First-principles data

Sn₄Ag₃ (I4/mmm, No. 139) by DFT-r2SCAN → atomic volume 23.0 Å^3/atom
cubic rubidium trifluorozincate by DFT-PBE → atomic volume 14.7 Å^3/atom [observed: RbZnF3 (P63/mmc): volume = 14.50 Å³/atom (diffraction)]
Cu₃Co₃V₂ (C2/m, No. 12) by DFT-PBEsol → atomic volume 11.0 Å^3/atom
Al₂CuRh (P4/mmm, No. 123) by DFT-r2SCAN → atomic volume 13.1 Å^3/atom
PdPt₃Fe₁₂ (I4/mmm, No. 139), ε_[001] = +2%, uniaxial by EAM (force field) → atomic volume 12.1 Å^3/atom
AlRuBi₂O₆ (P4/mmm, No. 123), under 8 GPa by DFT-PBE → atomic volume 11.4 Å^3/atom
rocksalt hafnium(III) nitride, biaxially strained by -2.4% in the (001) plane by revPBE → atomic volume 11.5 Å^3/atom [observed: unstrained HfN (Fm-3m): volume = 11.53 Å³/atom (diffraction)]
BaSmMn4O7 (P1) by PBE+U → atomic volume 15.1 Å^3/atom
Si₄GeSn₃ (R3m, No. 160), biaxially strained by -0.8% in the (0001) plane by DFT-PBE → atomic volume 26.2 Å^3/atom
RuAl2N3 (Pmmn) by MACE-MPA-0 (machine-learned potential) → atomic volume 8.8 Å^3/atom
W₄Se₅Te₃ (Cm, No. 8) by SevenNet-0+D3(BJ) (machine-learned potential) → atomic volume 22.1 Å^3/atom
w-indium mononitride by DFT-PBEsol → atomic volume 15.5 Å^3/atom [observed: volume = 15.39 Å³/atom (diffraction)]
tungstia (Pm-3m, No. 221) by BLYP → atomic volume 14.3 Å^3/atom [observed: WO3 (P21/c): volume = 13.22 Å³/atom (diffraction)]
ZnMgO₂ (P3m1, No. 156), P3m1-type order, 33% pairs of dissimilar atoms by SevenNet-0 (machine-learned potential) → atomic volume 12.3 Å^3/atom
NaMoCs₂F₆ (Fm-3m, No. 225) by PET-OMat-S (machine-learned potential) → atomic volume 18.4 Å^3/atom
TiZr₂Pb₃O₉ (Amm2, No. 38) by DFT-PBE → atomic volume 14.3 Å^3/atom